V2.25Ti0.75O5 (P-1), random alloy
functional: HSE06 hybrid DFT
remark: The cell didn't keep the structure that is given, since the atoms of one kind of site moved 0.08 Å together, so its values are those of a distorted form
computed band gap: 1.67 eV

LaSe<sub>2</sub> (P4/nmm)
functional: r2SCAN+rVV10
computed band gap: 0.00 eV
lab value: LaSe2 (P21/c): band gap 1.06 eV (film, optical transmission)

Al3.5Rh0.5C3 (R-3m), random alloy
functional: HSE06 hybrid DFT
remark: Its Rh was calculated without spin, though such an ion may have a moment. In our three tests the state with spin was the lower, so these values may be a wrong state's
computed band gap: 0.47 eV

ZnSnSb1.5P0.5 (I-42d), random alloy
functional: HSE06 hybrid DFT
computed band gap: 0.52 eV

BaMo<sub>0.75</sub>W<sub>0.25</sub>O<sub>4</sub> (I4<sub>1</sub>/a), randomly substituted solid solution
functional: HSE06 hybrid DFT
computed band gap: 5.64 eV

(Sc<sub>0.9</sub>In<sub>0.1</sub>)<sub>2</sub>Si<sub>2</sub>O<sub>7</sub> (C2/m), randomly substituted solid solution
functional: HSE06 hybrid DFT
computed band gap: 6.31 eV

Sr<sub>0.25</sub>Ba<sub>0.75</sub>Bi<sub>2</sub>Ta<sub>2</sub>O<sub>9</sub> (I4/mmm), randomly substituted solid solution
functional: HSE06 hybrid DFT
remark: The cell didn't keep the structure that is given, since the atoms of one kind of site moved 0.51 Å together, so its values are those of a distorted form
computed band gap: 3.71 eV

(Ga<sub>0.75</sub>Ag<sub>0.25</sub>)<sub>2</sub>O<sub>3</sub> (C2/m), randomly substituted solid solution
functional: HSE06 hybrid DFT
remark: The cell didn't keep the structure that is given, since its atoms moved up to 0.9 Å from their sites, so its values are those of a distorted form
computed band gap: 1.02 eV

beta-ZrNI
functional: r2SCAN+rVV10
computed band gap: 0.97 eV

Ca<sub>4</sub>Fe<sub>9</sub>O<sub>17</sub> (C2)
functional: r2SCAN meta-GGA
computed band gap: 0.00 eV

LuNb<sub>0.65</sub>Ta<sub>0.35</sub>O<sub>4</sub> (C2/c), randomly substituted solid solution
functional: HSE06 hybrid DFT
computed band gap: 5.26 eV

LaV<sub>0.75</sub>Sc<sub>0.25</sub>O<sub>3</sub> (P2<sub>1</sub>/c), randomly substituted solid solution
functional: HSE06 hybrid DFT
computed band gap: 2.68 eV